Formula & Space group & System & lab value & Functional & Remark & Result \\
\hline
FeCo4Ni & P3m1 & - & - & SevenNet-l3i5 (machine-learned potential) & - & stiffness matrix element C44 87.66 GPa; VRH Poisson's ratio 0.289; polycrystalline P-wave velocity 6.079 km s⁻¹; isotropic aggregate V$_S$ 3.311 km s⁻¹; elastic-constant Debye temperature T$_D$ 500.8 K \\
ZnMgGe$_2$As$_4$ & I-4, #82 & - & - & GLLB-SC & - & conduction-band effective mass 0.06 mₑ \\
AuWZr$_2$ & Fm-3m, #225 & - & - & HSE06 & - & calculated energy gap 0.0 eV \\
PdBa$_2$O$_4$ & Cmmm, #65 & - & - & LDA & - & bulk modulus B$_0$ 94 GPa \\
AgGeSiAs3 & P1 & - & - & PBEsol & - & cell volume per atom 23 Å³ per atom \\
Sn$_4$AsI$_2$Br$_3$ & C2/m, #12 & - & - & r2SCAN+SOC & doubtful: it includes the strain energy of another functional's geometry & formation enthalpy -0.6 eV atom⁻¹ \\
GaN & - & +3% shear, axes [0001] and [1-100] & unstrained GaN (wurtzite, P63mc): band gap = 3.4 eV (optical) & HSE06 & - & calculated energy gap 3.1 eV \\
Mg5Au & P4/mmm & on the lattice of Mg5Ni & - & PBEsol & - & bulk resistivity at room temperature 5 μΩ·cm \\
Au$_2$La$_2$S$_5$O & P1, #1 & - & - & SevenNet-l3i5+D3(BJ) (machine-learned potential) & - & bulk modulus B$_0$ 59 GPa \\
MnFeInGa & Pmmm & - & - & PBEsol & - & N(E) within ~0.2 eV of E$_F$ 0.777 states/eV per atom; ⟨v$_F$⟩ 3.207 10⁵ m/s; spin polarization near E$_F$ -49.77 %; VRH shear modulus G 61.01 GPa; Hill Young's modulus E$_H$ 157.9 GPa; maximum local spin moment 2.787 μB \\
Li$_2$KRbSe$_2$ & P4mm, #99 & - & - & MS1 & doubtful & hole effective mass (harmonic mean over directions) 1.060 mₑ \\
PdIr$_2$Y$_3$ & P4/mmm, #123 & - & - & WC & - & calculated energy gap 0.0 eV \\